We ran DFT (PBEsol) on monoclinic SnO₂ (Cc) and found that its mean clamped-ion dielectric constant is 3.036 and its long-wavelength refractive index n∞ averaged over polarisation directions is 1.742. Experiment gives SnO2 (P42/mnm) an electronic permittivity of 4.05 (average over crystal directions) and a refractive index of 1.997 (at 589 nm).